First-principles data

[r2SCAN meta-GGA] tetragonal Co₂PdPtCu₄ (#99): net moment = 0.51 μB/atom
[r2SCAN meta-GGA] trigonal KMgNiO₆I (#149), +3.6% (0001) biaxial strain, out-of-plane dimension fixed: net moment = 0.20 μB/atom
[MACE-MPA-0 (machine-learned potential)] CoCuAl (F-43m), +0.5% biaxial strain in the (111) plane: volume = 14.3 Å³/atom
[DFT (PBE)] orthorhombic Sm₂Co₃Al₉ (#63): lattice constant a = 12.81 Å, lattice constant b = 7.509 Å, lattice constant c = 9.418 Å; vs measured: a = 12.826 Å (X-ray powder diffraction, on the paper's own axes)